[PBEsol] WTeReSe₉ in P3m1: density of states within about 0.4 eV of the Fermi level = 0.482 states/eV per atom
[PBE] YSc₂InN₄ in I4/mmm, -1.6% uniaxial strain parallel to [110]: volume = 12.7 Å³ per atom
[PBE] ZnSiAsSb in R3m, biaxial ε_∥ = -0.5%, (0001) plane: theoretical band gap = 0.00 eV
[r²SCAN] Nb₄MoCN₄ in R3m, under an applied pressure of 7.5 GPa: theoretical band gap = 0.00 eV
[PET-OMat-S (machine-learned potential)] ordered Cd₀.₅Zn₀.₅S in P3m1, biaxial ε_∥ = -3%, (0001) plane: energy relative to the unstrained cell = 14.31 meV/atom, mean in-plane stress, positive in tension = -3.415 GPa
[LDA] Sr₂HfTiO₆ in P4/mmm, under an applied pressure of 12 GPa: mean electron effective mass = 0.54 electron masses
[LDA] CaLa₂FeO₆ in R-3: largest spin moment on one atom = 1.597 μB
[PBE] GeInGaS4 in I-4m2, on the lattice of GeBiGaS4: mean distance to the nearest neighbour = 2.498 Å, mean distance from the In site to its 6 nearest neighbours = 2.674 Å
[HSE06@PBE] Sr₃ReH₇ in P6₃/mmc, +3% uniaxial strain parallel to [0001]: theoretical smallest direct gap = 1.826 eV
[PET-MAD-S 1.6 (machine-learned potential)] wurtzite LiCl, under an applied pressure of 2 GPa: volume = 19.1 Å³ per atom [observed: LiCl (Fm-3m) at ambient pressure: volume 17.00 Å³/atom (diffraction)]
[HSE06] ordered W₀.₅Mo₀.₅Si₂ in P2, biaxial ε_∥ = +1.5%, (001) plane (remark: doubtful: it includes the strain energy of another functional's geometry): energy relative to the unstrained cell = 5.765 meV/atom
[r²SCAN] Mg₃P₂ in Ia-3: hole mass (harmonic mean over directions) = 0.520 m_e
[r²SCAN] BaZrTe₃ in P6₃/mmc: density of states within about 0.2 eV of the Fermi level = 0.341 states/eV per atom
[TASK] ordered Sn₀.₅Ge₀.₅O in Cmc2₁: mean electron effective mass = 0.46 electron masses
[PBE] Zr2SnPtS8 in C2/m, -1.2% biaxial strain in the (100) plane: volume = 23.0 Å³ per atom
[PBE+U] Li₄Mn₃O₆F in C2/m: largest spin moment on one atom = 3.890 μB
[PBE] PrNi₂Sb₂ in I4/mmm (remark: not the ground state): lattice constant a = 4.357 Å, lattice constant c = 10.85 Å, density = 8.093 g/cm³, mean distance to the nearest neighbour = 2.690 Å, shortest distance from Pr to its first shell of neighbours = 3.412 Å, longest distance from Pr to its first shell of neighbours = 3.478 Å
[PBEsol] TlGaSSe, two-dimensional crystal (remark: doubtful): electron affinity = 4.61 eV
[PBE] GeSiN₂O in Cm: volume = 13.2 Å³ per atom
[PET-OMAD-S (machine-learned potential)] PbTiO₃ in Amm2: volume = 12.4 Å³ per atom [observed: PbTiO3 (P4mm): volume 12.62 Å³/atom (298 K, diffraction)]
[PBEsol0] zinc-blende InP in F-43m: theoretical band gap = 1.94 eV [observed: band gap 1.42 eV (zincblende, direct)]
[PBEsol] BiP₃Se₂Te₄ in Imm2, under an applied pressure of 6 GPa (remark: doubtful: it relaxed to a cell whose proportions differ from the given one's by over 8%): density of states within about 0.2 eV of the Fermi level = 0.471 states/eV per atom
[CHGNet 0.3.0 (machine-learned potential)] BaSrTi₂O₆ in P4/mmm, -0.8% uniaxial strain parallel to [110]: energy relative to the unstrained cell = 0.549 meV/atom, uniaxial stress, positive in tension = -1.724 GPa
[PBE] CdTe, under an applied pressure of 3 GPa: lattice constant a = 6.468 Å, density = 5.893 g/cm³, mean distance to the nearest neighbour = 2.801 Å, mean distance from the Cd site to its 4 nearest neighbours = 2.801 Å [observed: CdTe (F-43m) at ambient pressure: density 5.85 g/cm³ (300 K); CdTe (cubic, F-43m) at ambient pressure: a = 6.481 Å]
[PBE+D3(BJ)] GeTe₂ in P3₂21: theoretical band gap = 0.00 eV [observed: GeTe2 (phase not stated): optical gap 0.82 eV (film, annealed at 100 °C, partly crystallised, Tauc plot)]
[PBEsol] V3Mn3Sn2 in Pm, at 7.5 GPa: lattice constant a = 5.209 Å, lattice constant b = 4.204 Å, lattice constant c = 5.303 Å, density = 8.629 g/cm³, mean distance to the nearest neighbour = 2.403 Å, shortest distance from V to its first shell of neighbours = 2.267 Å
[PET-MAD-S 1.6 (machine-learned potential)] Ge₅Si₉ in R3m: elastic constant C44 = 44.20 GPa, Poisson's ratio (Hill average) = 0.244, Vickers hardness (empirical estimate) = 7.513 GPa, longitudinal speed of sound in a polycrystal = 6.502 km/s, transverse speed of sound in a polycrystal = 3.785 km/s, elastic Debye temperature = 452.9 K
[PBEsol] Fe₃Pb in Fm-3m (remark: doubtful: it includes the strain energy of another functional's geometry): formation energy = 0.40 eV per atom
[PET-MAD-S 1.6 (machine-learned potential)] In2GaSb3 in Imm2, -4.5% uniaxial strain along [010], other dimensions held: energy relative to the unstrained cell = 17.77 meV/atom, uniaxial stress, positive in tension = -3.933 GPa
[PBE] B2 CoHf in Pm-3m (remark: not the ground state): volume = 15.7 Å³ per atom [observed: volume 15.84 Å³/atom (diffraction)]
[SCAN] C₃Si₅ in P3m1: density of states within about 0.2 eV of the Fermi level = 0.171 states/eV per atom
[PBEsol] IrRhCu₆ in P-6m2, biaxial ε_∥ = +1.6%, (0001) plane: lattice constant a = 5.249 Å, lattice constant c = 4.130 Å, density = 11.40 g/cm³, mean distance to the nearest neighbour = 2.556 Å, shortest distance from Cu to its first shell of neighbours = 2.550 Å, longest distance from Cu to its first shell of neighbours = 2.666 Å